Calculated properties

Q: What does PBE give for the (010) facet of gallium indium nitride (Ga3InN4) (Cm) (6.6 Å film)?
A: The specific surface energy is 1.37 J/m2.

Q: What does PBE0@PBE give for the Ge4S3Se5 (100) surface (C2) (15.3 Å film)?
A: The calculated electronic band gap is 2.99 eV.

Q: What does PBE give for Ge substituting for Si in stishovite (SiO2) (P42/mnm) (1 in 8) (remark: doubtful: it includes the strain energy of another functional's geometry)?
A: The substitution energy is 3.37 eV.

Task: estimate the r2SCAN result for aluminum indium tungsten oxide (Al4In2WO12) (P1).
Answer: hole conductivity effective mass (directional harmonic mean) 1.565 m_0 and formation energy referenced to the R-3 phases of Al6WO12 and In6WO12 40.77 meV/atom

Q: What does PBEsol give for the (110) surface of ZrTaC2 (P4/mmm) (9.1 Å film)?
A: The work function is 3.59 eV.

Task: estimate the PBEsol result for the point defect F_O (site 1 of 2) in YSi2NbO8 (I-4) (1 in 16).
Answer: maximum site-projected spin moment 0.507 μB

Task: estimate the PBE+D3(BJ) result for the point defect As_Te (6-fold site) in Sb2STe2 (R3m) (1 in 14).
Answer: calculated largest eigenvalue gap in the neighborhood of the Fermi level 0.496 eV and calculated E_gap (HOMO-LUMO) 0.000 eV

Q: What does LDA give for Sn4SeSO6 (R3m) (remark: doubtful: it includes the strain energy of another functional's geometry)?
A: The ΔHf is -1.44 eV/atom.

Q: What does PBE give for the (10-10) facet of Co2Cu intermetallic (P-3m1) (10.7 Å film) (remark: doubtful: it includes the strain energy of another functional's geometry)?
A: The specific surface energy is 2.60 J/m2.

Task: estimate the PBE result for In2Si2O7 (C2/m).
Answer: conduction-band effective mass 0.36 m_0

Task: estimate the PBEsol+D3 result for calcium metasilicate (R-3c).
Answer: ΔHf -2.86 eV/atom
In the lab, CaSiO3 (P-1) shows a formation enthalpy of -1635 kJ/mol, or -3.389 eV/atom (298 K, Kubaschewski's thermochemical tables).

Q: What does PBE give for the (0001) surface of ilmenite NiTiO3 (R-3) (9.2 Å film)?
A: The specific surface energy is 0.74 J/m2.

Task: estimate the PBEsol result for the (010) surface of GdYGe2 (Amm2) (4.3 Å film).
Answer: work function 3.72 eV

Q: What does PBEsol give for cobalt pentlandite (Co9S8)?
A: The DOS within ~0.4 eV of EF is 0.396 states/eV per atom.

Task: estimate the PBEsol result for the GeSiO4 (010) surface (Pc) (15.3 Å film).
Answer: E_vac − E_VBM 6.74 eV

Q: What does MACE-MPA-0 (machine-learned potential) give for Al5Sb2P2As (C2)?
A: The polycrystalline shear modulus in the Voigt-Reuss-Hill approximation is 34.52 GPa, the VRH-averaged elastic modulus E is 89.47 GPa, the ω_max(Γ) of the simulation cell is 384.9 cm-1 and the formation energy referenced to the I-4 phases of Al5P4As and Al5Sb4As is 26.47 meV/atom.

Q: What does r2SCAN give for the (001) facet of barium silver tin selenide (BaAg2SnSe4) (I222) (12.9 Å film) (remark: doubtful: it includes the strain energy of another functional's geometry)?
A: The specific surface energy is 0.30 J/m2.

Q: What does WC give for the point defect V_Sb^{0} (next to 3 Se and 3 Te) in a sheet of Sb2SeTe2 (35-atom cell, from the pure elements) (remark: doubtful: it includes the strain energy of another functional's geometry)?
A: The E_form is 1.82 eV.

Task: estimate the MACE-MPA-0+D3(BJ) (machine-learned potential) result for K2HgO2 (I4/mmm).
Answer: volume per atom 21.7 Å^3/atom
In experiments on it, the volume is 21.47 Å³/atom (diffraction).

Q: What does r²SCAN+rVV10 give for the point defect Nb_Ta in tantalum tungsten selenide (TaWSe4) (P-6m2) (1 in 4)?
A: The DOS within ~0.4 eV of EF is 0.344 states/eV per atom.

Q: What does SevenNet-0 (machine-learned potential) give for titanium nickel germanide (TiNiGe2) (Pmn21) (remark: doubtful: it relaxed to a cell whose proportions differ from the given one's by over 8%)?
A: The volume per atom is 14.8 Å^3/atom.

Task: estimate the r2SCAN result for the point defect Nb_Zr in zirconium disilicide (C2/c) (1 in 10).
Answer: DOS within ~0.4 eV of EF 0.270 states/eV per atom

Q: What does PBE give for the titanium monosilicide (100) surface (Cmmm) (5.4 Å film) (remark: doubtful: it includes the strain energy of another functional's geometry)?
A: The specific surface energy is 1.49 J/m2.

Task: estimate the PBE result for the (11-20) facet of strontium zinc nitride (SrZn2N2) (P-3m1) (3.6 Å film).
Answer: electron affinity (EA) 2.67 eV